We ran r2SCAN on a neutral vacancy on the oxygen sublattice (site 6 of 8) in Sn2HfGeO8 [Cm] (supercell size: 36 atoms) (remark: doubtful) and found that its theoretical largest spacing between adjacent energy levels near the Fermi level is 1.581 eV. We ran PBEsol on the (110) surface of TbPo [Fm-3m] (9.0 Å film) and found that its magnetic moment is 2.81 Bohr magnetons per atom. We ran HSE06 on a neutral He interstitial in SrMg7Al5 [Cm] (26-atom cell, from the pure elements) (remark: doubtful: it includes the strain energy of another functional's geometry) and found that its formation energy E_f is 1.85 eV. We ran r2SCAN on a neutral Te-on-As antisite in La2AsTe [R-3m] (28-atom cell, from the pure elements) and found that its formation energy E_f is 0.19 eV. We ran LDA on a substitutional antimony impurity at the germanium site (site 1 of 4) in Ni2YLaGe4 [C2] (site fraction 1/16) and found that its DOS within ~0.4 eV of EF is 0.432 states/eV per atom. We ran HSE06 on a neutral Nb-on-Ti antisite (next to 6 Al, 2 Nb and 6 Ti) in Ti3Nb2Al2 [R-3m] (28-atom cell, from the pure elements) (remark: doubtful: it includes the strain energy of another functional's geometry) and found that its formation energy E_f is 0.09 eV. When NaAg2Cl3 [I4/mmm] is calculated with HSE06, the theoretical largest spacing between adjacent energy levels near the Fermi level is 2.894 eV and the theoretical energy gap between occupied and unoccupied states is 2.894 eV. When a (110) film of Ru3PtGeSi3 (about 11 Å thick) is calculated with PBEsol, the DOS within ~0.2 eV of EF is 0.327 states/eV per atom. We ran PET-MAD-S 1.6+D3(BJ) (machine-learned potential) on RbNaPb2Sb2 [Cm] and found that its cell volume per atom is 35.4 Å³ per atom. We ran PBEsol on a neutral gallium antisite on the aluminum site (site 3 of 3) in Al4Ga3Ba2Ge [P-4m2] (supercell size: 40 atoms) and found that its DOS within ~0.4 eV of EF is 0.273 states/eV per atom. When a neutral vacancy on the fluorine sublattice (5-fold site) in MoCs2F5 [P4/mmm] (supercell size: 32 atoms) is calculated with r2SCAN, the average nearest-neighbor outward relaxation at the defect site is -0.104 Å and the maximum host-atom displacement is 0.104 Å. We ran r²SCAN+SOC on the (001) surface of MoRh2 [Pnma] (16.4 Å film) and found that its workfunction is 4.27 eV. We ran PBEsol on VZr2N2 [C2/m] and found that its lowest optical phonon frequency at Γ (imaginary shown as negative) is 165.0 1/cm. We ran EAM (force field) on a (100)-oriented Mo7W5 surface [C2/m] (13.3 Å thick) and found that its surface formation energy is 2.40 J/m². We ran HSE06 on a neutral Zn interstitial in CdZnSSe [Pm] (32-atom cell) and found that its theoretical energy gap between occupied and unoccupied states is 0.575 eV. We ran vdW-DF2 on a neutral vacancy on the germanium sublattice (site 1 of 2) in SnGe3Si6 [I-4m2] (30 atoms per supercell, pure elements as reference) (remark: doubtful: it includes the strain energy of another functional's geometry) and found that its formation energy E_f is 2.62 eV. We ran r2SCAN on the (101) surface of Zr2Nb2Pd [I4/mmm] (13.1 Å film) and found that its mean nearest-neighbour distance is 2.792 Å, its geometric slab thickness excluding atomic radii is 12.14 Å and its smallest interatomic separation is 2.688 Å. We ran LDA on a neutral Hg vacancy (site 1 of 2) in Hg2ZnSe3 [P3m1] (24-atom cell) and found that its largest single-site spin moment (m_max) is 0.018 μB. When W substituting for Mg (site 1 of 2) in Mg3V2O8 [Cmce] (1 in 6) is calculated with PBEsol (remark: doubtful), the substitutional energy is 4.55 eV. When a (10-10) slab of AgCa2 (about 7 Å thick, with lanthanum in place of the outermost calcium) is calculated with HSE06, the theoretical VBM–CBM gap is 0.00 eV. We ran HSE06 on a (100)-oriented Sn4CdSe5 surface [I4/m] (18.6 Å thick) (remark: doubtful: it includes the strain energy of another functional's geometry) and found that its surface formation energy is 0.16 J/m². We ran HISS on a (010)-oriented MoBa3O6 surface [C2/m] (6.0 Å thick) and found that its theoretical direct band gap is 4.141 eV. When InCu2Gd [Fm-3m] is calculated with PBEsol, the cell volume per atom is 17.7 Å³ per atom. Measurements on it find a volume of 18.31 Å³/atom (diffraction). When a (010)-oriented CoFe3Mn surface [Cmmm] (9.9 Å thick) is calculated with PBEsol, the theoretical VBM–CBM gap is 0.00 eV.